Calculated properties

compound  space group  system  method  V/N [A^3/atom]  experiment
Sr4MnO5  P21/m  -  r2SCAN+U  15.9  -
ordered Hg0.5Cd0.5Sb  P212121  -  r2SCAN meta-GGA  29.8  -
Li2CrMn3As3  C2/c  -  r2SCAN meta-GGA  18.0  -
BiNpTe  I4/mmm  -  r2SCAN+rVV10  30.7  -
KLi4ScS4  R3m  -  r2SCAN meta-GGA  19.4  -
AlGeTe  P-3m1  -  r2SCAN+rVV10  28.1  -
LuHf2TaO8  P1  -  r2SCAN meta-GGA  11.2  -
Pt3Si  Pm-3m  -  r2SCAN meta-GGA  14.6  -
KLi2GdAs2  P-3m1  -  r2SCAN meta-GGA  23.2  -
C15 HfZn2  -  -  DFT (PBE)  16.5  volume 16.34 Å³/atom (diffraction)
NiMn2Cr2O8  C2/m  -  r2SCAN meta-GGA  9.8  -
Ni2Pd4CuZn  P4/mmm  -  r2SCAN meta-GGA  13.3  -
LiZrPdAl  F-43m  -  r2SCAN+rVV10  15.8  -
Li2SiAs2  P212121  -  r2SCAN+rVV10  19.0  -
LiCuTe  R-3m  -  rev-vdW-DF2  20.5  -
Sr2CrO4  I4/mmm  -  r2SCAN+U  13.0  Sr2CrO4 (Pna21): volume 14.80 Å³/atom (diffraction)
SrCa2MoO6  R3  no spin  r2SCAN meta-GGA  13.5  -
Zn2ICl  P3m1  -  r2SCAN+rVV10  27.1  -
Ba2FeTaO6  Fm-3m  -  r2SCAN+U  13.4  -
Th6MgZnC2  Fm-3m  -  r2SCAN meta-GGA  26.3  -
Na4SiSe3S  P21  -  DFT (PBE)  25.6  -
Mg5O4F2  P-3m1  -  vdW-DF3-opt2  10.0  -
lautite (CuAsS)  -  -  DFT (PBE)  19.9  volume 19.37 Å³/atom (diffraction)
Pt8Si3  Cmmm  -  r2SCAN meta-GGA  15.4  -
Ba2TeF2  P4/mmm  -  r2SCAN+rVV10  26.6  -
NaGdO2  I41/amd  -  r2SCAN meta-GGA  14.2  volume 14.28 Å³/atom (diffraction)
germanium(IV) oxide  C2/m  -  HSE06 hybrid DFT  10.8  GeO2 (P42/mnm): volume 9.26 Å³/atom (diffraction)
Tl2PdF6  Fm-3m  -  r2SCAN meta-GGA  17.3  -
Ti3Rh  Pm-3n  -  r2SCAN meta-GGA  15.7  -
MnVS2  R-3m  -  r2SCAN meta-GGA  16.7  -
Nb2WOs5  Cmmm  -  r2SCAN meta-GGA  15.3  -
mercuric molybdate  C2/c  -  DFT (PBE)  14.8  volume 13.58 Å³/atom (diffraction)